Calculated properties

[GGA-PBE] orthorhombic beryllium tetraboride (space group Fmm2): volume = 6.6 Å³/atom
[HSE] AgCd2GaS4 (space group Pmn21): volume = 23.7 Å³/atom [lab value: volume 23.30 Å³/atom (293 K, diffraction)]
[r²SCAN] orthorhombic RhPt2 intermetallic (space group Pnma): volume = 14.9 Å³/atom
[r²SCAN+rVV10] TlTeBrF6 (space group R3m): volume = 18.8 Å³/atom
[r²SCAN] orthorhombic V2IrB2 (vanadium iridium boride) (space group Cmmm): volume = 10.0 Å³/atom
[r²SCAN+rVV10] orthorhombic Fe3Te (iron telluride) (space group Immm): volume = 17.0 Å³/atom
[r²SCANh] La2BiH3 (space group I4/mcm): volume = 19.3 Å³/atom
[r²SCAN+rVV10] monoclinic AcICl3 (space group P21): volume = 32.1 Å³/atom
[r²SCAN] hexagonal LiCr2Be3 intermetallic (space group P63/mmc): volume = 10.5 Å³/atom
[optB86b-vdW] tetragonal zirconium disulfide (space group P42/nmc): volume = 27.7 Å³/atom
[r²SCAN] trigonal RbTlSeO3 (space group P-3m1): volume = 21.2 Å³/atom
[r²SCAN] monoclinic Mn3Co3B2 (manganese cobalt boride) (space group P21): volume = 10.1 Å³/atom
[r²SCAN] ZrMoZn (space group Imma): volume = 17.4 Å³/atom
[r²SCAN+rVV10] O2-lithium cobalt oxide (space group P63mc): volume = 7.9 Å³/atom [lab value: LiCoO2 (R-3m): volume 8.04 Å³/atom (298 K, diffraction)]
[GGA-PBE] orthorhombic CsNaCr2S4 (cesium sodium chromium sulfide) (space group Imma): volume = 20.9 Å³/atom
[r²SCAN] monoclinic Gd2Cr2C3 (gadolinium chromium carbide) (space group C2/m): volume = 13.8 Å³/atom
[r²SCAN] monoclinic RbBiClF6 (space group Pm): volume = 24.8 Å³/atom
[r²SCAN+rVV10] tetragonal Mn3Rh4Bi intermetallic (space group I4/mmm): volume = 15.0 Å³/atom
[r²SCAN] BaY2MgO5 (space group Immm): volume = 13.8 Å³/atom
[r²SCAN] tetragonal Ba2FeF6 (barium iron fluoride) (space group I4/mmm): volume = 15.3 Å³/atom
[r²SCAN+U] rhombohedral MnReF6 (manganese rhenium fluoride) (space group R-3): volume = 14.1 Å³/atom
[r²SCAN+rVV10] monoclinic manganese(III) chloride (space group C2/m): volume = 23.0 Å³/atom
[r²SCAN] tetragonal V4C2N (space group P4122): volume = 9.8 Å³/atom
[r²SCAN+U] monoclinic Ni3Pd2Cl10 (nickel palladium chloride) (space group C2/m): volume = 22.0 Å³/atom